Computed values

According to HSE06@PBE, calcite CaCO3 has a calculated band gap of 7.23 eV.

According to PBEsol, a (001)-oriented film of CoPt (roughly 9 Å in thickness, a {311} face of the cubic parent, outermost platinum substituted with nickel) has a density of states within about 0.2 eV of the Fermi level of 1.350 states/eV per atom, a spin polarisation near the Fermi level of -73.15 % and a largest spin moment on one atom of 1.846 μB.

According to PBE+D3(BJ), a neutral missing arsenic atom (V_As) in As2Si3O9 (P6_3/m) (28-atom host supercell) has a mean outward shift of the defect site's first shell of neighbours of -0.221 Å and a largest shift of a host atom of 0.314 Å.

According to PBEsol, NiWO4(001) (P2/c) (4.9 Å thick) (remark: not the ground state) has a largest spin moment on one atom of 1.438 μB.

At the LDA level, MgHgCd2Te4 (I-4) shows a volume of 33.2 Å³ per atom.

According to PBE, neutral antisite tungsten on the titanium sublattice (W_Ti) in TiW2CN2 (P-6m2) (supercell size: 24 atoms, reference: pure elements) (remark: doubtful: it includes the strain energy of another functional's geometry) has a defect formation energy of 2.29 eV.

According to r2SCAN, a neutral O vacancy (next to 1 Ge, 1 Si and 1 Sn) in SnGeSi2O8 (Immm) (36-atom cell) has a mean outward shift of the defect site's first shell of neighbours of -0.101 Å and a largest shift of a host atom of 0.357 Å.

According to PW91, a neutral missing titanium atom (V_Ti) (site 2 of 2) in CoNiTi2O6 (R3) (40-atom host supercell) (remark: not the ground state) has a calculated widest gap near the Fermi level of 0.392 eV and a calculated gap between filled and empty levels of 0.264 eV.

At the PET-MAD-S 1.6 (machine-learned potential) level, a sheet of In3Al2GaS3Se3 (remark: doubtful: the cell and its end members may not have kept one structure) shows an energy of mixing from InGaSSe and InAlSSe as such sheets of -3.209 meV/atom.

According to PBEsol, LiNbO3-type MgTiO3 (R3c) has a mean electron mass of 1.79 electron masses.

According to LDA, HfTiN(100) (Pmn2_1) (7.9 Å thick) has a density of states within about 0.2 eV of the Fermi level of 0.855 states/eV per atom.

According to rSCAN, Zn6WTeN8 (Pm) has a calculated widest gap near the Fermi level of 1.644 eV and a calculated gap between filled and empty levels of 1.644 eV.

At the r2SCAN level, beta-PtI2 shows a calculated smallest direct gap of 1.221 eV.

According to LDA, HfTaC2 (P4/mmm) has a density of states within about 0.4 eV of the Fermi level of 0.244 states/eV per atom.

According to PBEsol, Y2SiGeO7 (Cm) has a mean distance from Si to its 4 nearest neighbours of 1.645 Å and a mean distance from Ge to its 4 nearest neighbours of 1.750 Å.

At the MEAM (force field) level, the (100) surface of MoPt (Pmma) (11.2 Å film) shows a surface energy of 2.29 J/m².

At the r2SCAN level, neutral antisite nitrogen on the carbon sublattice (N_C) in TiVCN (P4/mmm) (32-atom host supercell) shows a density of states within about 0.4 eV of the Fermi level of 0.500 states/eV per atom.

At the PBEsol level, orthorhombic LaRhO3(001) (8.1 Å thick) shows a surface energy of 1.45 J/m².

At the PBE+D3(BJ) level, Sb2S3 (Pnma) shows a volume of 23.4 Å³ per atom. Experiment gives it a volume of 24.30 Å³/atom (diffraction).

According to PET-MAD-S 1.6 (machine-learned potential), In5P2Sb3 (Imm2) has a volume of 30.9 Å³ per atom.

According to PBE0@PBE, GaAlAsSb(11-20) (R3m) (8.3 Å thick) has an ionization potential of 5.54 eV.

At the r2SCAN level, a free-standing 2D crystal of alpha-SnSe (Pnma) (1L nanosheet) shows an ionization potential of 4.44 eV. Experiment gives SnSe (orthorhombic (GeS-type, Pnma)) an ionisation energy of 4.92 eV ((100) face, XPS secondary cut-off).

At the SevenNet-0+D3(BJ) (machine-learned potential) level, Sn3Se4S2 (P-1) shows an energy of formation of -0.46 eV per atom.

According to PBE, InP3 (R-3m) (remark: doubtful) has a density of states within about 0.4 eV of the Fermi level of 0.141 states/eV per atom.

At the MACE-MPA-0 (machine-learned potential) level, alpha-NaVO3(001) (C2/c) (11.1 Å thick) shows a surface energy of 0.48 J/m².

At the PET-OMAD-S (machine-learned potential) level, ScAlAs2(11-20) (R-3m) (7.6 Å thick) shows a surface energy of 1.00 J/m².

At the PBEsol level, TiNbAlC (P-3m1) shows a lattice constant a of 3.064 Å, a lattice constant c of 13.77 Å, a density of 5.331 g/cm³, a mean distance to the nearest neighbour of 2.313 Å and a shortest distance between two atoms of 2.100 Å.

According to SCAN, a neutral missing indium atom (V_In) (site 1 of 7) in In7GaN8 (P3m1) (48-atom host supercell) (remark: doubtful: the moment doesn't fit the electron count, so bands are partly filled on this k-mesh) has a net spin moment of the cell of 3.117 μB and a largest spin moment on one atom of 0.542 μB.

At the r2SCAN level, Li3In(100) (I4/mmm) (4.2 Å thick) shows a work function of 3.11 eV.

According to PBEsol, PtNi3Si4 (Pm) has a density of states within about 0.4 eV of the Fermi level of 0.303 states/eV per atom.

According to PBE, neutral antisite hafnium on the vanadium sublattice (Hf_V) in HfVO4 (Pmn2_1) (24-atom host supercell) has a net spin moment of the cell of 2.998 μB and a largest spin moment on one atom of 1.015 μB.

At the PBE+D3(BJ) level, Pb substituting for In (site 1 of 4) in In4TeSe2S (P3m1) (1 in 16) shows a lattice constant a of 4.090 Å, a lattice constant c of 16.66 Å, a mean distance from the doped site to its 4 nearest neighbours of 2.878 Å and a change in volume per atom of 1.294 %.